TiVNb2O8 in Immm | PBEsol | Poisson's ratio (Voigt–Reuss–Hill average): 0.310 | aggregate compressional wave velocity VP: 8.317 km/s | polycrystalline shear wave velocity: 4.363 km/s | Debye temperature from elastic wave velocities: 655.3 K
PbTe in P63/mmc, -0.8% uniaxial strain along [11-20] | GAM | strain energy: 0.318 meV atom⁻¹ | uniaxial stress σ (positive in tension): -0.269 GPa
Ti3Pt3Ge2C in I-4m2 | PBEsol0 | calculated minimum direct band gap: 2.150 eV
ordered Ti0.5Zr0.5SnAs in P4mm, at the lattice parameters of TiZrSn2Sb2 | r2SCAN (remark: without LO-TO splitting) | highest Γ-point phonon frequency: 202 cm^-1
RbTaF6 in Fm-3m, -1% strain applied along the [001] axis | r2SCAN+D3(BJ)-ATM | static dielectric constant: 3.3
Be2AuGaSe4 in I-42m | r2SCAN | volume: 20.6 Å^3/atom
NaRbTe in F-43m | r2SCAN | calculated minimum direct band gap: 2.405 eV
ordered Ge0.625Si0.375 in Pm, (001) in-plane biaxial strain of +3.6% | r2SCAN+rVV10 (remark: doubtful: the gap is so narrow that the bands may be crossed or inverted) | calculated minimum direct band gap: 0.184 eV
MgLaZn2Ga in I-4m2 | r2SCAN | ρ(300 K): 26.3 micro-ohm cm
ordered TaGe0.5Si1.5 in Cm | HSE06 | density of states N(E) averaged over approximately EF ± 0.2 eV: 0.229 states/eV per atom
SrVF6 in R-3m | SevenNet-l3i5+D3(BJ) (machine-learned potential) (remark: without LO-TO splitting) | highest Γ-point phonon frequency: 584 cm^-1
SiH in R-3m | HSE06+D3 | volume: 16.8 Å^3/atom [experimental value: SiH (P-3m1): volume = 17.15 Å³/atom (diffraction)]
GaIn6P2As5 in R3m | r2SCAN | formation energy per atom: -0.39 eV/atom
Mg2AgGaS4 in I-42m | PBEsol | volume: 21.7 Å^3/atom
TaRu2Ge in Fm-3m | r2SCAN | calculated energy band gap: 0.00 eV
La3O4Cl in P4/mmm | PBEsol | volume: 18.9 Å^3/atom